Calculations on omega-Ta [P6/mmm] with PET-OMat-S (machine-learned potential) yield a volume per atom of 18.7 Å³ per atom. As measured, Ta (P-421m) has a volume of 18.41 Å³/atom (diffraction). With r²SCAN+D3(BJ)-ATM, we obtain for Na substituting for Y in beta-Y2Si2O7 [C2/m] (1 in 6) a calculated largest energy gap near the Fermi level of 5.207 eV and a calculated E_gap (HOMO-LUMO) of 0.041 eV. With r²SCAN, we obtain for a Zr atom occupying a Nb lattice site (Zr_Nb) in pyrochlore KNbO3 (1 in 8) an energy of substitution of 0.91 eV. Calculations on an In atom occupying a Ge lattice site (In_Ge) in Ge1 Si7 [Pmn2_1] (1 in 4) with GFN1-xTB (tight binding) yield a calculated E_gap (HOMO-LUMO) of 0.000 eV. With vdW-DF-cx, we obtain for alpha-cristobalite GeO2 (remark: doubtful: it includes the strain energy of another functional's geometry) a formation energy per atom of -1.56 eV per atom. As measured, GeO2 (phase not stated) has a formation enthalpy of -138.7 kcal/mol, or -2.005 eV/atom (crystalline). With HSE06, we obtain for a two-dimensional (2D) nanosheet of Mn1 Pt1 Se4 [C2/m] (1 layer) (remark: not the ground state) a magnetic moment of 0.50 μ_B/atom. Calculations on a neutral Ti antisite on the vanadium site (Ti_V) (site 3 of 3) in O6 Ti1 V3 [R3m] (30-atom cell) with r²SCAN (remark: doubtful) yield a density of states N(E) averaged over approximately E_F ± 0.4 eV of 0.304 states/eV per atom, a spin polarisation near the Fermi level of 22.03 %, a total spin moment per cell of 1.671 μ_B and a highest spin moment of any atom of 0.980 μ_B. With rMS-RPBEl, we obtain for Pt2 Ta1 [I4/mmm] a calculated energy gap of 0.00 eV.